## ordered GaP₀.₂As₀.₈ (R3m), (112̄0) surface plane, 6.0 Å film
LAK results
calculated lowest direct bandgap: 0.904 eV
experimental value: bulk GaP0.2As0.8 (alloy, F-43m): band gap = 1.62 eV (300 K)

## ZnHgMgTe₃ (P3m1), (112̄0) surface plane, 9.0 Å film
PBE+D3 results
calculated lowest direct bandgap: 1.455 eV

## SnCs₂Br₂I₄ (Imm2), (110) surface plane, 6.6 Å film
HSE06@PBE results
calculated lowest direct bandgap: 1.588 eV
experimental value: SnCs2Br2I4 (alloy, Fm-3m): band gap = 1.4 eV (film, from diffuse reflectance spectra)

## ordered InP₀.₅As₀.₅ (R3m), (112̄0) surface plane, 8.5 Å film
DFT-PBEsol results
calculated lowest direct bandgap: 1.049 eV

## BiSnSbTe₄ (R3m), 2D form, 1 layer
DFT (LDA) results
calculated lowest direct bandgap: 0.852 eV

## AlIn₂Cu₃O₆ (C2/m), (100) surface plane, 15.2 Å film
DFT-PBEsol results
calculated lowest direct bandgap: 0.710 eV

## Mo₂WS₃Se₃ (Cm), 2D form, 2 layers
GLLB-SC results
calculated lowest direct bandgap: 1.964 eV

## KAlMo2O8 (P-3m1)
DFT (r2SCAN) results
calculated lowest direct bandgap: 4.364 eV